Computed values

1. MnBr2 (P-3m1): rev-vdW-DF2 (remark: in its own antiferromagnetic order) magnetic moment 0.00 μB/atom
2. VAgK$_{2}$S$_{4}$ (Fddd, orthorhombic), on the r2SCAN+rVV10 structure: CAM-B3LYP theoretical least direct gap 5.19 eV
3. antifluorite magnesium stannide (Fm-3m, cubic): revPBE+D3 formation energy -0.15 eV/atom [experiment: formation enthalpy -76.57 kJ/mol]
4. cesium hexaiodostannate (Fm-3m, cubic): revPBE+D3 formation energy -0.93 eV/atom
5. Heusler SnVNi$_{2}$ (Fm-3m, cubic): optB86b-vdW volume 13.6 Å³/atom [experiment: volume 13.74 Å³/atom (diffraction)]
6. perovskite BaZrS3 (Pnma): optB88-vdW lattice constant a 7.127 Å, lattice constant b 10.018 Å, lattice constant c 7.019 Å [experiment: a = 7.056, b = 9.962, c = 6.996 Å (distorted perovskite (GdFeO3 type), single crystal, 100 K, Pnma setting, single-crystal X-ray diffraction, on the paper's own axes)]
7. Hf3Ge2 (P4/mbm): rev-vdW-DF2 lattice constant a 7.118 Å, lattice constant c 3.674 Å [experiment: a = 7.06, c = 3.72 Å (U3Si2 type)]
8. nickel(II) carbonate (R-3c, rhombohedral): vdW-DF-cx (remark: in its own antiferromagnetic order) magnetic moment 0.00 μB/atom
9. PtPb (P63/mmc): r2SCAN+D4 lattice constant a 4.305 Å, lattice constant c 5.505 Å [experiment: a = 4.26, c = 5.47 Å (B8_1)]
10. hexagonal niobium disilicide: r²SCAN lattice constant a 4.796 Å, lattice constant c 6.579 Å [experiment: a = 4.79, c = 6.59 Å]
11. CdIn2S4 (Fd-3m): revPBE+D3 electronic permittivity 6.94 [experiment: electronic permittivity 6.5]
12. chromium monosilicide (P2$_{1}$3, cubic): r²SCAN spin moment of Cr 2.04 μB